Simulation summary

| Formula | Symmetry | Case | Theory | Result | lab value |
|---|---|---|---|---|---|
| CsAgF3 perovskite | I4/mcm | +1.5% uniaxial strain along [110] | PET-MAD-S 1.6 (machine-learned potential) | volume 17 Å³/atom | unstrained CsAgF3 (I4/mcm): volume 17.94 Å³/atom (diffraction) |
| CsO8Re2V | P-3m1 | - | r2SCAN meta-GGA | largest spin moment on one atom 2.300 μB | - |
| C3GeSi3Sn | Cm | -0.5% biaxial strain in the (100) plane | LAK | calculated band gap 0.0 eV | - |
| NbO8V2W | Pmmm | - | DFT (PBE) | formation energy -2.3 eV/atom | - |